At the PBE level, a nanosheet of Bi6Te6SeS2 shows a valence band maximum below the vacuum level of 5.38 eV. At the HSE06@PBE level, the (001) surface of CaI2 (Pnnm) (6.8 Å film) shows a valence band maximum below the vacuum level of 6.50 eV. At the HSE06 level, a (11-20) slab of α-alane (AlH3) (4.4 Å thin film) shows a valence band maximum below the vacuum level of 7.13 eV. At the PBEsol level, Al3In2P5(100) (Imm2) (6.0 Å thin film) shows a valence band maximum below the vacuum level of 5.52 eV. According to rev-vdW-DF2, a nanosheet of r-BN (R3m) (number of layers: 2) (remark: doubtful) has a valence band maximum below the vacuum level of 5.91 eV. At the LDA level, a sheet of HfSe2 (P63/mmc) (3 layers) shows a valence band maximum below the vacuum level of 6.09 eV. At the HSE06 level, the (110) surface of GeSiO4 (I41md) (8.6 Å film) shows a valence band maximum below the vacuum level of 9.81 eV. According to PBE, the (0001) surface of beta-Sn3N4 (P63/m) (6.9 Å film) has a valence band maximum below the vacuum level of 5.31 eV. Experimentally, Sn3N4 (Fd-3m) has an ionisation energy of 5.9 eV (film). According to HSE06@PBE, a nanosheet of InB2N3 has a valence band maximum below the vacuum level of 6.03 eV. At the PBE level, a (11-20) film of YAlO3 (about 11 Å thick) shows a valence band maximum below the vacuum level of 6.46 eV. According to HSE06@PBE, the (010) surface of Ga3PAs2 (Imm2) (18.0 Å film) has a valence band maximum below the vacuum level of 5.35 eV. According to PBEsol, TiZrO4(100) (I-4m2) (7.8 Å thin film) has a valence band maximum below the vacuum level of 6.82 eV. At the HSEsol level, germanium on the gallium site in a sheet of GaInTe2 (11.1% Ge-doped) shows a valence band maximum below the vacuum level of 4.56 eV. According to r2SCAN, Cd5S3SeTe(11-20) (R3m) (4.2 Å thin film) has a valence band maximum below the vacuum level of 6.01 eV. At the LDA level, a nanosheet of Sb2S3 (R-3m) (number of layers: 3) shows a valence band maximum below the vacuum level of 5.78 eV. According to PBEsol+D3(BJ), a nanosheet of Sn2S3Se (Pmc21) (thickness 1 layer) (remark: doubtful) has a valence band maximum below the vacuum level of 6.15 eV. According to PBE, Na3Cl2Br(11-20) (P-6m2) (8.0 Å thin film) has a valence band maximum below the vacuum level of 6.60 eV. According to HSE06@PBE, zinc-blende AlAs(110) (6.0 Å thin film) has a valence band maximum below the vacuum level of 5.75 eV. When AlAs (F-43m) is measured, the ionisation energy is 6 eV. At the HSE06@PBE level, GaCsS2-mC16(001) (11.0 Å thin film) shows a valence band maximum below the vacuum level of 6.00 eV. At the HSE06@PBE level, a film, in (110) orientation, of AlN (thickness ≈ 11 Å, In substituted for the outermost Al) shows a valence band maximum below the vacuum level of 5.35 eV. According to PBEsol, the (010) surface of Cs2AuCuO2 (C2/m) (11.6 Å film) has a valence band maximum below the vacuum level of 2.38 eV. At the PBEsol level, a nanosheet of GaInSe2 (remark: doubtful) shows a valence band maximum below the vacuum level of 6.06 eV. According to LDA, Al2GaP3(100) (I-4m2) (5.8 Å thin film) has a valence band maximum below the vacuum level of 5.75 eV. According to PBEsol, AlInSc3N5(110) (I4mm) (4.4 Å thin film) has a valence band maximum below the vacuum level of 3.83 eV. At the PBE level, TiCs2Cl6(111) (Fm-3m) (5.9 Å thin film) shows a valence band maximum below the vacuum level of 6.65 eV. According to HSE06, GaIn3N3As(11-20) (P3m1) (8.9 Å thin film) has a valence band maximum below the vacuum level of 4.43 eV. According to r2SCAN, TaAlN2O(010) (Cc) (6.1 Å thin film) has a valence band maximum below the vacuum level of 5.16 eV. According to PW91, tetragonal ZrO2(100) (9.0 Å thin film) has a valence band maximum below the vacuum level of 5.05 eV. According to r2SCAN, the (110) surface of zinc-blende AlP (F-43m) (5.8 Å film) has a valence band maximum below the vacuum level of 5.79 eV. According to LDA, MgSiO3(100) (C2/m) (5.2 Å thin film) has a valence band maximum below the vacuum level of 6.61 eV. At the r2SCAN+D3(BJ) level, a nanosheet of AlInCdS4 (R3m) (thickness 1 layer) (remark: doubtful) shows a valence band maximum below the vacuum level of 5.44 eV. According to PBE0@PBE, GaInN2(010) (Cm) (8.4 Å thin film) has a valence band maximum below the vacuum level of 6.57 eV.